Computed values

Zr4PdPt3Ge4 (P-43m); LDA (VWN); computed smallest direct gap 0.994 eV
Ag2ZnTiTe4 (I-4); r2SCAN+SOC; computed smallest direct gap 0.997 eV
In2Ga3PAs4 (R3m, rhombohedral); HSE06; computed smallest direct gap 0.766 eV; directionally averaged hole effective mass (harmonic mean) 0.141 m₀
PtPbF6 (R-3, rhombohedral), in the PdPbF6 lattice; HSE06; computed smallest direct gap 4.495 eV
BaCaBiF (P4/nmm, tetragonal); LDA; computed smallest direct gap 1.020 eV
KCaScF6 (P-6, hexagonal); revTPSS; computed smallest direct gap 6.335 eV
Ba4AsI5 (C2/m, monoclinic); DSH; computed smallest direct gap 3.267 eV
Zn3SeTe2 (P3m1, trigonal); HSE06; computed smallest direct gap 1.579 eV; directionally averaged hole effective mass (harmonic mean) 0.257 m₀
MgZnO2 (P4/nmm, tetragonal), uniaxial strain ∥ [100]: +1.5%; revM11; computed smallest direct gap 10.70 eV [expt.: MgZnO2 (alloy, P63mc): band gap 4.5 eV (film)]
CuAgZnGeS4 (I-4); HISS; computed smallest direct gap 2.253 eV
Ba2YAg5S6 (C2/m, monoclinic), (010) in-plane biaxial strain of +1%, no out-of-plane cell relaxation; r2SCAN0; computed smallest direct gap 3.243 eV
Cd5SSe3Te (R3m, rhombohedral), under an applied pressure of 4 GPa; r²SCAN; computed smallest direct gap 0.510 eV